GdIr2 [Fd-3m] / optB88-vdW / lattice constant a 7.610 Å; vs experiment: a = 7.55 Å (C15 Cu2Mg type)
gamma-WAg2O4 [Fd-3m, No. 227] / r²SCAN / lattice constant a 9.345 Å; vs experiment: a = 9.35 Å (powder)